hexagonal La2O2S (P-3m1) | DFT-PBEsol (remark: without LO-TO splitting) | top optical phonon 404 cm-1
CaF2-type CoSi$_{2}$, P = 6 GPa | DFT-PBE (remark: without LO-TO splitting) | top optical phonon 355 cm-1
ordered HgCl$_{0.5}$I$_{0.5}$ (I4mm), ε = +3% along [110], all other strain components zero | rev-vdW-DF2 (remark: without LO-TO splitting) | top optical phonon 232 cm-1
Sc2InGa3N6 (Amm2) | PET-MAD-S 1.6 (machine-learned potential) (remark: without LO-TO splitting) | top optical phonon 693 cm-1
ordered Ta$_{0.8}$Nb$_{0.2}$P (P-6m2) | PET-MAD-S 1.6 (machine-learned potential) (remark: without LO-TO splitting) | top optical phonon 417 cm-1
BiScO$_{2}$Te (I4mm) | MACE-MPA-0 (machine-learned potential) (remark: without LO-TO splitting) | top optical phonon 456 cm-1
AlInYN$_{3}$ (P3m1) | PET-MAD-S 1.6+D3(BJ) (machine-learned potential) (remark: without LO-TO splitting) | top optical phonon 673 cm-1
SiGe (Pm), -3% uniaxial strain along [001], other dimensions held | Tersoff (force field) (remark: without LO-TO splitting) | top optical phonon 524 cm-1; vs measured: Si0.5Ge0.5 (diamond-type random alloy, Fd-3m): highest zone-centre phonon 490 cm⁻¹ (film, 300 K, Raman scattering)
HgMg$_{5}$Se$_{5}$Te (P3m1) | PET-OMat-S (machine-learned potential) (remark: without LO-TO splitting) | top optical phonon 306 cm-1
PbAg$_{2}$GeO$_{4}$ (Ama2) | MACE-MPA-0 (machine-learned potential) (remark: without LO-TO splitting) | top optical phonon 628 cm-1
GaCuO$_{2}$ (P6$_{3}$/mmc), lattice fixed to that of CuInO$_{2}$ | PET-OMat-S (machine-learned potential) (remark: without LO-TO splitting) | top optical phonon 571 cm-1; vs measured: unstrained GaCuO2 (rhombohedral delafossite, R-3m): highest zone-centre phonon 729 cm⁻¹ (Raman spectroscopy)
ZnMg$_{2}$O$_{3}$ (P-3m1), ε$_{biax}$ = +0.5% in the (11-20) plane | DFT-PBEsol (remark: without LO-TO splitting) | top optical phonon 610 cm-1
ordered AlP$_{0.5}$As$_{0.5}$ (P3m1), ε = +3% along [0001], all other strain components zero | DFT (LDA) (remark: without LO-TO splitting) | top optical phonon 438 cm-1
CoRuH$_{3}$ (Cmcm) | MACE-MPA-0 (machine-learned potential) (remark: without LO-TO splitting) | top optical phonon 1358 cm-1
α-AlLiO$_{2}$ (R-3m), ε$_{biax}$ = -1.2% in the (0001) plane | DFT-PBEsol (remark: without LO-TO splitting) | top optical phonon 730 cm-1
ZnMg$_{2}$Cl$_{6}$ (C2/m), ε$_{biax}$ = -1% in the (100) plane | PBE+D3(BJ) (remark: without LO-TO splitting) | top optical phonon 330 cm-1
rock salt PbTe | DFT-PBEsol (remark: without LO-TO splitting) | top optical phonon 45 cm-1; vs measured: highest zone-centre phonon 25.81 cm⁻¹ (rocksalt, single crystal, 100 K, inelastic neutron scattering)
MgKH$_{3}$ (Pm-3m), (001)-plane biaxial strain: +1.5%, cell clamped out of plane | DFT-r2SCAN (remark: without LO-TO splitting) | top optical phonon 1210 cm-1
PbZnSSe (P4/mmm) | PET-OMat-S (machine-learned potential) (remark: without LO-TO splitting) | top optical phonon 205 cm-1
delafossite InCuO$_{2}$ | DFT-PBE (remark: without LO-TO splitting) | top optical phonon 626 cm-1; vs measured: highest zone-centre phonon 678 cm⁻¹ (3-layer polytype, powder, Raman)
Y$_{2}$GaN$_{3}$ (P3m1) | DFT-PBEsol (remark: without LO-TO splitting) | top optical phonon 659 cm-1
Nb$_{3}$W (P4/mmm), ε$_{biax}$ = +0.8% in the (100) plane | PET-OMat-S (machine-learned potential) (remark: without LO-TO splitting) | top optical phonon 235 cm-1
anatase-type SnO$_{2}$ | PET-OMAD-S (machine-learned potential) (remark: without LO-TO splitting) | top optical phonon 719 cm-1; vs measured: SnO2 (rutile, P42/mnm): highest zone-centre phonon 782 cm⁻¹ (single crystal, B2g)
VS$_{2}$, 2D slab, lattice fixed to that of TaS$_{2}$ | PET-OMat-S (machine-learned potential) (remark: without LO-TO splitting) | top optical phonon 369 cm-1